- A-type Lu2O3: r²SCAN volume per atom 13 A^3/atom; vs measured: Lu2O3 (I213): volume 13.94 Å³/atom (diffraction)
- Cs3Au2Br (cesium gold bromide) (Immm, orthorhombic), pressurized to 1 GPa: r²SCAN lowest optical phonon frequency at Γ (imaginary shown as negative) 20.90 cm⁻¹
- Mo2GaC (molybdenum gallium carbide) (P6_3/mmc, hexagonal), same cell size and shape as Hf2GaC: r²SCAN (remark: doubtful) phonon-induced electrical resistivity parallel to the basal plane at 300 K 78.32 μΩ-cm, phonon-limited resistivity along the c axis at 300 K 262.7 μΩ-cm, e-ph coupling constant 1.585, electronic mean free path ℓ at 300 K 1.171 nm
- Cu2GaAlSeS3 (P1, triclinic): GGA-PBEsol volume per atom 19 A^3/atom
- InAl4Sb4P (Cm, monoclinic): SevenNet-l3i5 (machine-learned potential) G_VRH 20.06 GPa, Young's modulus (Voigt–Reuss–Hill average) 52.95 GPa, maximum zone-centre phonon frequency ω_max of the modelled cell 349.5 cm⁻¹, InAl4Sb5–InAl4P5 mixing energy (Cm endmembers as reference) 25.48 meV per atom, isotropic Poisson ratio (VRH) 0.319, Vickers hardness (empirical model) 3.030 GPa
- MgIrCuGa intermetallic (F-43m, cubic): revTPSS volume per atom 14 A^3/atom
- PdRuF6 (palladium ruthenium fluoride) (R-3, rhombohedral), under biaxial strain of -1% in the (0001) plane: GGA-PBEsol (remark: doubtful: a reported test of magnetic order or of stability may not show what is said of it) largest local spin magnetic moment μ_spin 1.038 μ_B
- wurtzite InP, under biaxial strain of -4.5% in the (10-10) plane: r²SCAN volume per atom 24 A^3/atom; vs measured: unstrained InP (F-43m): volume 25.27 Å³/atom (diffraction)